[HSE] Hf2ZrAl3 in Cmmm: volume per atom = 18.9 Å³/atom
[r²SCAN] Y3PdNiCuAl3 in P-6: volume per atom = 19.0 Å³/atom
[r²SCAN] Al3P2As in #44, at 1 GPa: volume per atom = 21.0 Å³/atom
[GGA-PBEsol] ordered Mg0.125Cd0.25Zn0.625Se in #156: volume per atom = 24.2 Å³/atom
[rVV10] ordered InTe0.5Se0.5 in #1: volume per atom = 31.0 Å³/atom
[PET-MAD-S 1.6 (machine-learned potential)] SrMg2InGa in #42: volume per atom = 26.1 Å³/atom
[HSE06+D3(BJ)] Al2NP in #160: volume per atom = 14.5 Å³/atom
[HSE] MnGa2S4 in I-4: volume per atom = 22.3 Å³/atom; vs experiment: MnGa2S4 (C2/c): volume 20.77 Å³/atom (diffraction)
[MACE-MPA-0+D3(BJ) (machine-learned potential)] Ba2C3 in #58 (remark: doubtful: it relaxed to a cell whose proportions differ from the given one's by over 8%): volume per atom = 22.6 Å³/atom
[SevenNet-0 (machine-learned potential)] CaRhO6Cl in #149: volume per atom = 12.7 Å³/atom
[HSE] BaPtTe6 in #2: volume per atom = 43.2 Å³/atom
[rev-vdW-DF2] Ti3Co2IrAl6 in Cmmm: volume per atom = 14.1 Å³/atom
[r²SCAN] RbKAlF5 in #47: volume per atom = 17.0 Å³/atom
[r²SCAN] ordered Mg0.5Cd0.5S in #156: volume per atom = 24.0 Å³/atom
[HSE] AlB2As2Sb in P3m1: volume per atom = 18.1 Å³/atom
[GGA-PBEsol] wurtzite aluminium phosphide: volume per atom = 20.4 Å³/atom
[WC] RbLi2P in #166: volume per atom = 23.5 Å³/atom
[r²SCAN] ordered KCuSe0.25S0.75 in #44: volume per atom = 22.1 Å³/atom
[HISS] Mn2CoIn in F-43m (remark: not the ground state; doubtful): volume per atom = 17.6 Å³/atom
[r²SCAN] TiAlB4 in P6/mmm, 1 + 1 superlattice: volume per atom = 8.5 Å³/atom
[PET-OMAD-S (machine-learned potential)] ZnHgS2 in Pmn21: volume per atom = 23.2 Å³/atom
[r²SCAN] Ba2SrLa3Ca6 in I4mm, -1.5% biaxial strain in the (110) plane: volume per atom = 45.4 Å³/atom
[HSE] Ca6Se3TeS2 in #12: volume per atom = 26.2 Å³/atom
[PET-MAD-S 1.6 (machine-learned potential)] zinc-blende ZnS, -0.8% biaxial strain in the (110) plane: volume per atom = 19.4 Å³/atom; vs experiment: unstrained ZnS (F-43m): volume 20.51 Å³/atom (diffraction)
[HSE06+D3(BJ)] 2H-TaS2 in P63/mmc: volume per atom = 18.0 Å³/atom; vs experiment: volume 19.18 Å³/atom (diffraction)
[GGA-PBEsol] Cu2CdSnTe4 in I-42m: volume per atom = 29.5 Å³/atom
[MACE-MPA-0 (machine-learned potential)] nickel carbodiimide in #166: volume per atom = 9.7 Å³/atom; vs experiment: NiCN2 (P63/mmc): volume 9.98 Å³/atom (293 K, diffraction)
[GGA-PBEsol] tetragonal silicon disulfide, -1.5% uniaxial strain along [001]: volume per atom = 21.6 Å³/atom; vs experiment: unstrained SiS2 (I-42d): volume 21.34 Å³/atom (diffraction)
[PET-OMat-S (machine-learned potential)] PtRhAl2 in I4/mmm: volume per atom = 14.1 Å³/atom
[PET-OMat-S (machine-learned potential)] Sc6RuP2 in #189: volume per atom = 19.3 Å³/atom
[WC] ordered Cs0.2Rb0.2Li0.6Br in #8: volume per atom = 29.3 Å³/atom
[vdW-DF3-opt1] V2Nb4C3 in P-3m1: volume per atom = 12.9 Å³/atom